Computed values

compound  symmetry  system  functional  remark  calculated Eg [eV]  experiment
Ac2O2Te  P-3m1, #164  -  hybrid DFT (HSE06)  -  2.0  -
Li6MgMoO6F2  Fm-3m, #225  -  DFT (r2SCAN)  -  2.9  -
EuZnSn  Pnma, #62  -  hybrid DFT (HSE06)  -  0.0  -
K3TmO3  C2/m, #12  -  DFT (r2SCAN)  4f levels left out  2.7  -
Ir2PdSi  I4/mcm, #140  -  DFT-PBE  -  0.0  -
ZrPd2Zn  Fm-3m, #225  -  DFT-PBE  -  0.0  -
HgHfF6  P-6, #174  -  hybrid DFT (HSE06)  -  5.8  -
BaSrF4  P4mm, #99  -  hybrid DFT (HSE06)  -  8.5  -
PtS2  P63mc, #186  -  optB86b-vdW  -  0.8  PtS2 (P-3m1): band gap 0.95 eV (layer-type structure)
Cs3SrTlSn3  C2/m, #12  -  hybrid DFT (HSE06)  -  1.1  -
HoBi  Fm-3m  -  r2SCAN+rVV10  4f levels left out  0.0  band gap 0 eV (metallic, no gap)
LiNb3O2N2  P63/mmc  -  hybrid DFT (HSE06)  -  0.0  -
double perovskite Ba2DySbO6  -  -  hybrid DFT (HSE06)  4f levels left out  5.9  band gap 4.52 eV (UV-Vis reflectance)
pyrochlore Y2V2O7  -  -  DFT (r2SCAN)  -  0.2  -
CrSeCl  R3m  -  DFT (r2SCAN)  -  1.8  -
bct5 Si  I4/mmm  -  DFT (r2SCAN)  -  0.0  Si (diamond structure, Fd-3m): band gap 1.11 eV
Nd2TiNb2O10  P21/c  -  r2SCAN+rVV10  4f levels left out  2.8  -
LiTaW3B5  P-1  -  DFT-PBE  -  0.0  -
LiBaBi  P63/mmc, #194  -  HSE06 with spin-orbit coupling  -  0.5  -
B2TeO5  C2, #5  -  DFT (r2SCAN)  -  4.1  -
Rb2Zn(SeO3)2  R-3m, #166  -  hybrid DFT (HSE06)  -  6.0  -
CoAlSb2Se6  P21/m, #11  -  hybrid DFT (HSE06)  -  1.0  -
CsCl-type YCu  -  -  DFT (r2SCAN)  -  0.0  band gap 0 eV (B2 (CsCl type), a metal, no gap)
Li2SnS3  Cmc21, #36  -  DFT-PBE  -  2.1  Li2SnS3 (C2/c): band gap 2.38 eV
Al2AsP  P-4m2  -  hybrid DFT (HSE06)  -  1.9  -
CsTlO2  R3m, #160  -  hybrid DFT (HSE06)  -  2.1  -
BeP2O6  Fdd2  -  DD-r2SCANH  -  11.4  -
BiSeCl  Pnma  -  hybrid DFT (HSE06)  -  2.5  -
Tl2TeCl6  P21/c, #14  -  hybrid DFT (HSE06)  -  3.2  -
BiCdO2I  Cmcm, #63  -  r2SCAN+D4  -  1.9  BiCdO2I (alloy, I4/mmm): band gap 2.52 eV (nanostructure, optical absorption edge)
GeB2O3F2  P31m, #157  -  hybrid DFT (HSE06)  -  6.6  -
AgBiO2  C2/c, #15  NM calculation  DFT (r2SCAN)  -  1.6  -